{"compound": "K₂InScS₄", "space_group": "P-3m1", "method": "LAK", "cell volume per atom [Å3/atom]": 23.9}
{"compound": "Fr₂KLaI₆", "space_group": "Fm-3m", "method": "PET-MAD-S 1.6+D3(BJ) (machine-learned potential)", "cell volume per atom [Å3/atom]": 53.9}
{"compound": "Ag₂Ga₂GeO₆", "space_group": "C2/m", "system": "9 GPa", "method": "DFT-PBEsol", "cell volume per atom [Å3/atom]": 11.6}
{"compound": "TaAg₂Cu₃", "space_group": "P4mm", "system": "4 GPa", "method": "r2SCAN+D3(BJ)-ATM", "cell volume per atom [Å3/atom]": 14.0}
{"compound": "Ag2CdGeSeTe3", "space_group": "Cm", "method": "DFT-r2SCAN", "cell volume per atom [Å3/atom]": 30.7}
{"compound": "TlCaRhI₆", "space_group": "P312", "method": "r2SCAN-L", "cell volume per atom [Å3/atom]": 41.1}
{"compound": "GaSb (gallium antimonide)", "system": "(110) biaxial strain, ε = -1.5%", "method": "DFT-r2SCAN", "cell volume per atom [Å3/atom]": 28.2}
{"compound": "TiRe₂Mo", "space_group": "Fm-3m", "method": "optB88-vdW", "cell volume per atom [Å3/atom]": 15.3}
{"compound": "BaCaSb", "space_group": "I4/mmm", "method": "DFT-PBEsol", "cell volume per atom [Å3/atom]": 36.1}
{"compound": "InAl₃B₂As₆", "space_group": "P3m1", "method": "N12", "cell volume per atom [Å3/atom]": 20.1}
{"compound": "RbNbF₃", "space_group": "Pm-3m", "method": "DFT-r2SCAN", "remark": "doubtful: the cells may be in different spin or electronic states, so their differences needn't come from the stated change", "cell volume per atom [Å3/atom]": 16.1}
{"compound": "Ba4SSe3", "space_group": "Cmmm", "system": "-1.2% biaxial strain in the (100) plane", "method": "DFT-r2SCAN", "cell volume per atom [Å3/atom]": 35.3}
{"compound": "ZrNbMoN₃", "space_group": "P6₃22", "method": "MACE-MPA-0 (machine-learned potential)", "cell volume per atom [Å3/atom]": 11.2}
{"compound": "Ta₂Al₃", "space_group": "C2/m", "method": "r2SCAN+SOC", "cell volume per atom [Å3/atom]": 16.4}
{"compound": "Ba₄Au₂AsP", "space_group": "P2/m", "method": "HISS", "cell volume per atom [Å3/atom]": 38.2}
{"compound": "TaRuNiCu", "space_group": "P-1", "method": "DFT-PBEsol", "cell volume per atom [Å3/atom]": 13.0}
{"compound": "GaB₂As₃", "space_group": "I-4m2", "method": "DFT-PBEsol", "cell volume per atom [Å3/atom]": 16.3}
{"compound": "K₂ZnZrS₄", "space_group": "P2/m", "method": "DFT-r2SCAN", "cell volume per atom [Å3/atom]": 22.8}
{"compound": "InAl₃P₃Sb", "space_group": "P3m1", "method": "PBE0", "cell volume per atom [Å3/atom]": 23.8}
{"compound": "Ti₈PbGe₃", "space_group": "Imm2", "method": "DFT-HSE06", "cell volume per atom [Å3/atom]": 16.3}
{"compound": "Te2O3F2", "space_group": "P-1", "method": "BEEF-vdW", "cell volume per atom [Å3/atom]": 16.4}
{"compound": "In₄NSb₃", "space_group": "Pmm2", "method": "DFT-HSE06", "cell volume per atom [Å3/atom]": 28.9}
{"compound": "SrZn₂SnSi", "space_group": "I4mm", "method": "DFT-r2SCAN", "cell volume per atom [Å3/atom]": 21.8}
{"compound": "RbScO₂", "space_group": "P6₃/mmc", "system": "6 GPa", "method": "DFT (LDA)", "cell volume per atom [Å3/atom]": 13.3, "measured": "RbScO2 (P63/mmc) at ambient pressure: volume 14.63 Å³/atom (diffraction)"}
{"compound": "CdSn2As2", "space_group": "R-3m", "method": "DFT (LDA)", "cell volume per atom [Å3/atom]": 23.4}
{"compound": "FeSi", "space_group": "Pm-3m", "system": "at 9 GPa", "method": "DFT-r2SCAN", "cell volume per atom [Å3/atom]": 9.8}
{"compound": "RbGaBr₂Cl", "space_group": "P-1", "method": "PET-OMat-S (machine-learned potential)", "cell volume per atom [Å3/atom]": 38.6}
{"compound": "BaHfSe3", "space_group": "P-1", "method": "PET-MAD-S 1.6 (machine-learned potential)", "cell volume per atom [Å3/atom]": 29.1}
{"compound": "CdS (cadmium sulfide)", "space_group": "R3m", "system": "(0001) biaxial strain, ε = +2.25%", "method": "DFT-PBEsol", "cell volume per atom [Å3/atom]": 25.3, "measured": "unstrained CdS (F-43m): volume 24.81 Å³/atom (diffraction)"}
{"compound": "AlRuAs", "space_group": "P4/nmm", "method": "MACE-MPA-0 (machine-learned potential)", "cell volume per atom [Å3/atom]": 16.3}
{"compound": "In₂Al₂N₃As", "space_group": "Cmm2", "system": "3 GPa", "method": "MS2", "cell volume per atom [Å3/atom]": 15.0}
{"compound": "ScGaZnO₄", "space_group": "R3m", "system": "(0001) biaxial strain, ε = +0.75%", "method": "MS-PBEl", "cell volume per atom [Å3/atom]": 11.7}